Computed values

bismuthinite (bismuth sulfide) by HSE06+D3 => unit-cell parameter a 11.036 Å, unit-cell parameter b 3.932 Å, length of lattice vector c 10.888 Å; vs experiment: a = 11.345, b = 3.994, c = 11.193 Å (diffraction, on the paper's own axes)